Computed values

Ag by GGA-PBEsol -> Poisson's ratio (Hill average) 0.364, longitudinal speed of sound in a polycrystal 3.937 km/s, transverse speed of sound in a polycrystal 1.820 km/s, elastic Debye temperature 239.2 K; vs experiment: Poisson's ratio = 0.37 (fcc, annealed), longitudinal speed of sound = 3.65 km/s (polycrystal, 295 K), transverse speed of sound = 1610 m/s (298 K), Debye temperature = 216 K (290 K, from elastic constants)
PbF2 (space group Fm-3m) by GGA-PBEsol -> Poisson's ratio (Hill average) 0.358, longitudinal speed of sound in a polycrystal 3.700 km/s; vs experiment: Poisson's ratio = 0.33 (β), longitudinal speed of sound = 3.43 km/s (fluorite, polycrystal)
B1 SrS, at 4 GPa by GGA-PBE -> Poisson's ratio (Hill average) 0.261, longitudinal speed of sound in a polycrystal 5.463 km/s, transverse speed of sound in a polycrystal 3.108 km/s, elastic Debye temperature 347.8 K
B2 AlIr (space group #221) by GGA-PBEsol -> Poisson's ratio (Hill average) 0.298, longitudinal speed of sound in a polycrystal 5.444 km/s, transverse speed of sound in a polycrystal 2.922 km/s, elastic Debye temperature 409.3 K
rock salt NaBr (space group #225) by GGA-PBEsol -> Poisson's ratio (Hill average) 0.263, longitudinal speed of sound in a polycrystal 3.391 km/s, transverse speed of sound in a polycrystal 1.924 km/s, elastic Debye temperature 214.8 K; vs experiment: Poisson's ratio = 0.264 (rock salt, 295 K, Hill average of single-crystal elastic constants, ultrasonic pulse), longitudinal speed of sound = 3.33 km/s (rock salt, 300 K, Hill average of single-crystal elastic constants, ultrasonic pulse), transverse speed of sound = 1.89 km/s (at 298 K), Debye temperature = 224 K (NaCl structure, 298 K, from elastic constants)
perovskite CdCsF₃ by GGA-PBE -> Poisson's ratio (Hill average) 0.307, longitudinal speed of sound in a polycrystal 3.992 km/s, transverse speed of sound in a polycrystal 2.106 km/s, elastic Debye temperature 263.0 K; vs experiment: Poisson's ratio = 0.307 (cubic perovskite, 298 K, Hill average of single-crystal elastic constants, ultrasonic pulse), longitudinal speed of sound = 4.226 km/s (cubic perovskite, 298 K, Hill average of single-crystal elastic constants, ultrasonic pulse), Debye temperature = 284.2 K (perovskite (cubic), 298 K, from elastic constants, from room-temperature elastic constants, Hill average)
L12 ScAl3 (space group Pm-3m) by PW91 -> Poisson's ratio (Hill average) 0.192, longitudinal speed of sound in a polycrystal 7.576 km/s, transverse speed of sound in a polycrystal 4.676 km/s, elastic Debye temperature 593.4 K; vs experiment: Poisson's ratio = 0.201
ZnSe, at 4 GPa by GGA-PBEsol -> Poisson's ratio (Hill average) 0.348, longitudinal speed of sound in a polycrystal 4.623 km/s, transverse speed of sound in a polycrystal 2.233 km/s, elastic Debye temperature 270.2 K; vs experiment: ZnSe (F-43m) at ambient pressure: longitudinal speed of sound = 4.27 km/s (298 K), transverse speed of sound = 2.46 km/s, Debye temperature = 278.5 K (from elastic constants, ultrasonic elastic constants at low temperature); ZnSe (zinc blende, F-43m) at ambient pressure: Poisson's ratio = 0.28
α-Ca by GGA-PBE -> Poisson's ratio (Hill average) 0.295, longitudinal speed of sound in a polycrystal 4.242 km/s, transverse speed of sound in a polycrystal 2.288 km/s, elastic Debye temperature 218.4 K; vs experiment: Poisson's ratio = 0.31 (fcc, polycrystal), longitudinal speed of sound = 4180 m/s (fcc (A1), 348 K), transverse speed of sound = 2.49 km/s, Debye temperature = 230 K (fcc, low-temperature value)
W2IrPt (space group Pmm2) by GGA-PBEsol -> Poisson's ratio (Hill average) 0.261, longitudinal speed of sound in a polycrystal 5.374 km/s, transverse speed of sound in a polycrystal 3.055 km/s, elastic Debye temperature 411.4 K
NaI (space group Fm-3m) by LDA -> Poisson's ratio (Hill average) 0.280, longitudinal speed of sound in a polycrystal 2.950 km/s, transverse speed of sound in a polycrystal 1.631 km/s, elastic Debye temperature 172.6 K; vs experiment: Poisson's ratio = 0.271 (rock salt, single crystal, 295 K, Hill average of single-crystal constants, ultrasonic pulse), longitudinal speed of sound = 2.72 km/s (298 K), transverse speed of sound = 1.518 km/s (NaCl structure, polycrystal, derived from elastic constants and density, VRH average), Debye temperature = 156.1 K (rock salt, from elastic constants)
rock-salt SrO (space group Fm-3m), at 3 GPa by GGA-PBEsol -> Poisson's ratio (Hill average) 0.253, longitudinal speed of sound in a polycrystal 6.049 km/s, transverse speed of sound in a polycrystal 3.478 km/s, elastic Debye temperature 452.4 K; vs experiment: SrO (cubic, Fm-3m) at ambient pressure: Poisson's ratio = 0.21 (293 K, polycrystal average from single-crystal data); SrO (rock salt, Fm-3m) at ambient pressure: longitudinal speed of sound = 5.674 km/s (single crystal, 300 K, Hill average from single-crystal constants, ultrasonic pulse), transverse speed of sound = 3.435 km/s (single crystal, 298 K, Hill average from single-crystal constants, ultrasonic pulse), Debye temperature = 438.5 K (296 K, from elastic constants, Hill average of single-crystal elastic constants, ultrasonic pulse)
Heusler AlRu₂Ti by GGA-PBEsol -> Poisson's ratio (Hill average) 0.308, longitudinal speed of sound in a polycrystal 6.569 km/s, transverse speed of sound in a polycrystal 3.460 km/s, elastic Debye temperature 481.8 K
NiCaCl₃ (space group #221) by GGA-PBEsol -> Poisson's ratio (Hill average) 0.385, longitudinal speed of sound in a polycrystal 4.810 km/s, transverse speed of sound in a polycrystal 2.080 km/s, elastic Debye temperature 259.7 K
B1 ZrN by PET-OMAD-S (machine-learned potential) -> Poisson's ratio (Hill average) 0.265, longitudinal speed of sound in a polycrystal 7.513 km/s, transverse speed of sound in a polycrystal 4.251 km/s, elastic Debye temperature 618.7 K; vs experiment: Poisson's ratio = 0.25, Debye temperature = 515 K (calorimetric, heat capacity)
Mg3InC (space group Pm-3m) by r²SCAN -> Poisson's ratio (Hill average) 0.235, longitudinal speed of sound in a polycrystal 5.786 km/s, transverse speed of sound in a polycrystal 3.404 km/s, elastic Debye temperature 430.1 K